Calculated properties

Task: estimate the GGA-PBEsol result for fluorite-type cobalt disilicide (Fm-3m, cubic) (+3% [001]/[110] shear strain).
Answer: density of states within about 0.2 eV of the Fermi level 0.355 states/eV per atom and mean Fermi velocity 7.212 10⁵ m/s

Task: estimate the GGA-PBEsol result for tetragonal Zn2SSe (P-4m2, tetragonal).
Answer: energy relative to the P3m1 structure -5.80 meV/atom

Task: estimate the SevenNet-l3i5 (machine-learned potential) result for common salt.
Answer: energy of formation -1.85 eV/atom
In experiments on it, the formation enthalpy is -411 kJ/mol (298 K, bomb calorimetry).

Q: What does GGA-PBEsol give for platinum?
A: The volume is 15.1 Å³/atom.
When Pt (Fm-3m) is measured, the volume is 15.08 Å³/atom (diffraction).